Formula & Symmetry & System & Functional & V/N [Å3/atom] & lab value \\
\hline
SiO$_2$ (silicon(IV) oxide) & P2$_1$/c, monoclinic & -1.6% biaxial strain in the (001) plane & PBEsol & 14.5 & unstrained SiO2 (P3221): volume 12.56 Å³/atom (298 K, diffraction) \\
MgPd$_3$Au$_2$ & P$\bar{3}$m1, trigonal & - & PET-OMat-S (machine-learned potential) & 16.4 & - \\
NaHClBr & Cm, monoclinic & -0.75% biaxial strain in the (100) plane & r²SCAN+D3(BJ) & 24.7 & - \\
L21 Co$_2$FeAl & - & - & HISS & 12.1 & - \\
ZrRhPdAl & F$\bar{4}$3m, cubic & - & LDA & 15.5 & - \\
GeBi$_2$Te$_4$ & R$\bar{3}$m, rhombohedral & - & r²SCAN+rVV10 & 32.5 & volume 29.61 Å³/atom (diffraction) \\
BaTeSeS & Pmm2, orthorhombic & - & PBEsol & 28.8 & - \\
Cr$_2$MoMn & R$\bar{3}$m, rhombohedral & - & MACE-MPA-0 (machine-learned potential) & 13.0 & - \\
Ba$_2$ScO$_3$Cl & P4/nmm, tetragonal & - & r²SCAN & 18.8 & - \\
Zr2CrN & R-3m & - & HSE03 & 17.0 & - \\
MgSnCl$_6$ & R$\bar{3}$, rhombohedral & - & SevenNet-l3i5 (machine-learned potential) & 24.5 & - \\
La$_2$Ge$_2$Se & R$\bar{3}$m, rhombohedral & - & LDA & 24.6 & - \\